Computed values

Compound; Symmetry; Case; Theory; Result; experimental value
BaLu3; #123; -; BEEF-vdW; Debye temperature (elastic) 135.3 K; -
Cd2SPo; #122; -; r2SCAN; hole effective mass mh* harmonically averaged over directions 0.127 m_0; -
monoclinic NO2; P21/c; at 6 GPa; PBEsol+D3; cell volume per atom 9.9 Å^3/atom; NO2 (P21/c) at ambient pressure: volume = 13.54 Å³/atom (228 K, diffraction)
CrAu4; #12; -; vdW-DF-C09; computed VBM–CBM gap 0.00 eV; -